Calculated properties

compound, symmetry, theory, atomic volume [Å3/atom], lab value
Lu₂HfSnS₆, C2/m, r2SCAN+rVV10, 24.7, -
LiMnSe₂, P3̄m1, r²SCAN, 19.0, -
OsI₃ (osmium triiodide), P6₃/mcm, r2SCAN+D3, 33.0, -
V6MoTc2, P-3m1, r²SCAN, 13.6, -
SrSi₇N₁₀, Pc, r²SCAN, 11.8, -
RbYO₂, P6₃/mmc, r2SCAN+rVV10, 16.8, -
Nb₁₁VB₂₃H, P1, r²SCAN, 9.1, -
Na2NiGa6Al20O41, C2/m, r²SCAN, 9.8, -
BaBe₂As₂, P3̄m1, r2SCAN+rVV10, 20.5, -
Tl₄Ti₃S₁₄, C2/c, r2SCAN+rVV10, 23.1, -
Pb2BiVO6, Cmc21, r²SCAN, 16.5, Pb2BiVO6 (Pc): volume = 16.36 Å³/atom (diffraction)
Ta₄Ag₃Al₄C₂, P3̄m1, r²SCAN, 15.3, -
LiMgBN₂, I4̄m2, r²SCAN, 12.6, -
HfSi₂P₄, R3̄m, r²SCAN, 20.7, -
Ca₈MgCd₃As₄Te₆, P3m1, r2SCAN+rVV10, 28.1, -
MgAl₂Ge₄As₂Te₂, P3̄m1, r2SCAN+rVV10, 24.8, -
La₂O₃ (lanthanum(III) oxide), Pnma, r²SCAN, 17.4, La2O3 (Ia-3): volume = 18.62 Å³/atom (diffraction)
TiP₂O₇ (titanium(IV) pyrophosphate), P6₃/m, r²SCAN, 13.7, -
HgMnTeO6, P312, r²SCAN, 12.3, -
Ba₂SrBeO₄, P2₁/c, r2SCAN+rVV10, 16.4, -
TaO(AsO4), Pca21, r²SCAN, 15.1, -
K3Er2(PO4)3, C2/c, r²SCAN, 14.9, -
Ca₄GeTeSeS₃, P4/nmm, r2SCAN+rVV10, 24.3, -
BaSnTe2, R-3m, r2SCAN+rVV10, 37.6, -
Cs₄RbTh₁₀Ga₂₄, Pmm2, r2SCAN+rVV10, 29.2, -
CsCdAl2As3, Ama2, r2SCAN+rVV10, 26.6, -
SrPb5Be24Hf6O42, P31m, r²SCAN, 9.4, -
Y₆Hf₁₂Ga₄N₉, C2/m, GGA-PBEsol, 16.0, -
ZrO2, C2/m, r²SCAN, 14.8, ZrO2 (P21/c): volume = 11.72 Å³/atom (diffraction)
BaRuO3, P3, r²SCAN, 14.7, BaRuO3 (R-3m): volume = 13.78 Å³/atom (diffraction)
As₂O₅ (diarsenic pentoxide), P2₁2₁2₁, r²SCAN, 12.2, volume = 12.07 Å³/atom (diffraction)
Ag₇Nb₈O₂₄, R3, r²SCAN, 12.4, -